DFT results

At the GGA-PBE level, a nanosheet of ordered AlTe0.25Se0.25S0.5 shows a lattice constant a of 3.772 Å, a b lattice parameter of 6.490 Å, an average nearest-neighbor distance ⟨d_NN⟩ of 2.397 Å, a vertical distance between the top and bottom atoms of 5.169 Å and a mean Al–neighbor distance (4 nearest neighbors) of 2.491 Å.

According to PBE+D3(BJ), ordered InSe0.5S0.5 (R3m, rhombohedral) has a lattice constant a of 3.949 Å, a c of 24.44 Å, a density of 5.143 g cm⁻³, an average nearest-neighbor distance ⟨d_NN⟩ of 2.592 Å and an avg. interlayer spacing of 8.145 Å.

According to r²SCAN, AlO4Ta (C2/m, monoclinic) has a lattice constant a of 12.14 Å, a b lattice parameter of 3.781 Å, a c of 6.463 Å, a density of 6.390 g cm⁻³, an average nearest-neighbor distance ⟨d_NN⟩ of 1.864 Å and a conventional unit-cell parameter β of 107.7 deg. When it is measured, a = 12.135, b = 3.776, c = 6.449 Å (database entry for the structure in Z. Anorg. Allg. Chem. 596, on the paper's own axes). When AlO4Ta (alumotantite, Pbcn) is measured, the density is 7.47 g/cm³.

At the PBE+D3(BJ) level, InGaS2 (P63mc) (under +1.5% of biaxial strain in the (0001) plane) shows a lattice constant a of 3.777 Å and a c of 15.73 Å.